Calculated properties

According to revPBE, MnFePd3Ni3 (Pmm2) has a density of states within about 0.2 eV of the Fermi level of 0.690 states/eV per atom, a spin polarisation near the Fermi level of -38.84 % and a largest spin moment on one atom of 3.547 μB.
According to revTPSS, C15 TaV2 (Fd-3m) (biaxially strained by -4.5% in the (001) plane) has a density of states within about 0.2 eV of the Fermi level of 1.023 states/eV per atom.
At the r²SCAN level, TiVSi4 (F222) (at 6 gigapascals) shows a density of states within about 0.2 eV of the Fermi level of 0.301 states/eV per atom.
At the WC level, TaW2Mo (P2/m) (under uniaxial strain of +1% in the [010] direction) shows a density of states within about 0.2 eV of the Fermi level of 0.383 states/eV per atom and a mean Fermi velocity of 7.732 10⁵ m/s.
According to optB88-vdW, Ta5NbC3 (Cm) (biaxially strained by -1% in the (100) plane) has a density of states within about 0.2 eV of the Fermi level of 0.247 states/eV per atom.
At the r2SCAN+D3(BJ) level, Nb5CN4 (R-3m) (at 20 gigapascals) shows a density of states within about 0.2 eV of the Fermi level of 0.383 states/eV per atom.
At the GGA-PBEsol level, CsCl-type LiAg shows a density of states within about 0.2 eV of the Fermi level of 0.294 states/eV per atom.
At the LDA level, Ge2SbGaTe5 (P3m1) (biaxially strained by -1.5% in the (0001) plane) shows a density of states within about 0.2 eV of the Fermi level of 0.322 states/eV per atom.
According to GGA-PBEsol, Cu2KSe2 (I4/mmm) has a density of states within about 0.2 eV of the Fermi level of 0.507 states/eV per atom, a Drude plasma energy (mean over directions) of 2.707 eV, a Drude plasma energy (in the basal plane) of 3.191 eV, a Drude plasma energy (along c) of 1.271 eV, a resistivity times mean free path, ρλ (mean over directions) of 24.56 10⁻¹⁶ Ω m² and a resistivity times mean free path, ρλ (in the basal plane) of 17.89 10⁻¹⁶ Ω m².
At the PBE+SOC level, SnSi2Ge3 (P3m1) shows a density of states within about 0.2 eV of the Fermi level of 0.028 states/eV per atom.
At the GFN1-xTB (tight binding) level, AlB3As4 (Imm2) (remark: doubtful: it relaxed to a cell whose proportions differ from the given one's by over 8%) shows a density of states within about 0.2 eV of the Fermi level of 0.193 states/eV per atom.
According to GGA-PBEsol, CoPtNi2Si4 (Pm) (under uniaxial strain of +2% in the [001] direction) has a density of states within about 0.2 eV of the Fermi level of 0.274 states/eV per atom, an energy relative to the unstrained cell of 2.901 meV/atom and a uniaxial stress, positive in tension of 3.598 GPa.
According to GGA-PBE, Ta3Ru2 (P4/mmm) (at 3 GPa) has a density of states within about 0.2 eV of the Fermi level of 0.937 states/eV per atom.
At the GGA-PBEsol level, SrCaNb2O6 (Fm-3m) shows a density of states within about 0.2 eV of the Fermi level of 0.242 states/eV per atom, a shear modulus (Hill average) of 76.75 GPa, a Young's modulus (Hill average) of 203.1 GPa, an elastic constant C11 of 383.7 GPa, an elastic constant C12 of 94.89 GPa and an elastic constant C44 of 48.85 GPa.
According to GGA-PBEsol, Sr2ZrRuO6 (P4/mmm) (under uniaxial strain of -1.5% in the [001] direction, other dimensions fixed) (remark: doubtful) has a density of states within about 0.2 eV of the Fermi level of 0.410 states/eV per atom, a largest spin moment on one atom of 0.218 μB and an energy relative to the unstrained cell of 3.388 meV/atom.
At the GGA-PBEsol level, tetrataenite (NiFe) (biaxially strained by +0.5% in the (001) plane) shows a density of states within about 0.2 eV of the Fermi level of 0.636 states/eV per atom, a mean Fermi velocity of 4.567 10⁵ m/s, a spin polarisation near the Fermi level of -35.33 %, a largest spin moment on one atom of 2.551 μB, an energy relative to the unstrained cell of 0.454 meV/atom and a mean in-plane stress, positive in tension of 1.460 GPa. Measurements on unstrained NiFe (alloy, Fm-3m) find an ordered moment of 2.6 μB (for Fe, neutron diffuse scattering).
According to LDA, VTiCN (R3m) (under uniaxial strain of -0.5% in the [0001] direction) has a density of states within about 0.2 eV of the Fermi level of 0.402 states/eV per atom, a mean Fermi velocity of 4.499 10⁵ m/s, an energy relative to the unstrained cell of 0.362 meV/atom and a uniaxial stress, positive in tension of -2.500 GPa.
At the r²SCAN level, B2 PdMn (remark: not the ground state) shows a density of states within about 0.2 eV of the Fermi level of 0.508 states/eV per atom, a spin polarisation near the Fermi level of -46.10 % and a largest spin moment on one atom of 4.142 μB. When PdMn (CuAuI type, P4/mmm) is measured, the ordered moment is 4.4 μB (for Mn, 298 K, neutron diffraction).
At the GGA-PBE level, fcc nickel (initial structure: fcc) shows a density of states within about 0.2 eV of the Fermi level of 1.694 states/eV per atom, a mean Fermi velocity of 2.796 10⁵ m/s, a spin polarisation near the Fermi level of -79.91 %, a shear modulus (Hill average) of 94.54 GPa, a Young's modulus (Hill average) of 244.3 GPa and an elastic constant C11 of 274.9 GPa. As measured, it has a shear modulus of 77 GPa (approximate), a Young's modulus of 214 GPa (293 K) and a C11 of 250 GPa (rounded values).
At the GGA-PBEsol level, AuAg3In2 (P-6m2) (at 4 gigapascals) shows a density of states within about 0.2 eV of the Fermi level of 0.219 states/eV per atom.
At the GGA-PBE level, Ti3Co3Ge2Si (P-6) shows a density of states within about 0.2 eV of the Fermi level of 0.776 states/eV per atom.
At the GGA-PBEsol level, Re2Si (P63/mmc) shows a density of states within about 0.2 eV of the Fermi level of 0.943 states/eV per atom.
According to r2SCAN+rVV10, HfZrNb2N4 (Pmm2) (biaxially strained by -2% in the (001) plane) has a density of states within about 0.2 eV of the Fermi level of 0.408 states/eV per atom.
According to GGA-PBEsol, CaTaO3 (Pm-3m) (on the lattice of SrTaO3) has a density of states within about 0.2 eV of the Fermi level of 0.238 states/eV per atom, a shear modulus (Hill average) of 58.44 GPa, a Young's modulus (Hill average) of 158.2 GPa, an elastic constant C11 of 384.7 GPa, an elastic constant C12 of 77.78 GPa and an elastic constant C44 of 26.49 GPa.